DFT results

K2CaBr4 [I4/mmm], at the lattice parameters of Rb2CaBr4 by r2SCAN → mh* (harmonic average over directions) 2.087 m_0
Nb2CrMn3Ni6 [C2/m], at the lattice parameters of Nb2CrMn3Ru6 by PBEsol → net magnetic moment μ 1.18 Bohr magnetons per atom
ordered Hf2Fe2CuRhAl0.5In1.5 [Fmm2] by PET-OMat-S (machine-learned potential) (remark: not the ground state) → B0 144 GPa
Cd2ZnSSe2 [Cmc21] by GW (G0W0@r²SCAN) → computed energy band gap 2.07 eV
Ti2RuRh5 [I4/mmm] by r2SCAN → ρ_calc 10.55 g/cm3, mean distance to the closest neighbouring atom 2.704 Å, unit cell dimension a 5.409 Å, unit-cell edge length c 7.658 Å, average Ru-site bond length (12 nearest neighbors) 2.705 Å
Rb2KNF6 [Fm-3m] by LDA → mean atomic volume 14.6 Å3/atom
3R β-CuCNS [R3m] by SCAN → computed direct gap Eg,dir 2.716 eV [expt.: CuCNS (rhombohedral beta-CuCNS, R3m): smallest direct gap 3.84 eV (film, UV-vis absorption)]
WRu4NiAl2 [R-3m], -2.4% (10-10) biaxial strain by PET-OMAD-S (machine-learned potential) → mean atomic volume 12.9 Å3/atom
Ba3Lu2O6 [I4/mmm] by HSE06 → computed energy band gap 3.89 eV
FeNi2B [Pnma] by r2SCAN → computed energy band gap 0.00 eV
TiMo3W2PtCu [Pm] by EAM (force field) → shear modulus (VRH average) 94.31 GPa, Hill Young's modulus EH 250.1 GPa, VRH Poisson's ratio 0.326, longitudinal wave speed cL in a polycrystal 5.410 km/s, transverse sound velocity vt of the polycrystalline aggregate 2.749 km/s, Debye temperature ΘD from the average sound velocity 364.0 K
RuAsSe [P21] by r²SCAN-L → mh* (harmonic average over directions) 0.946 m_0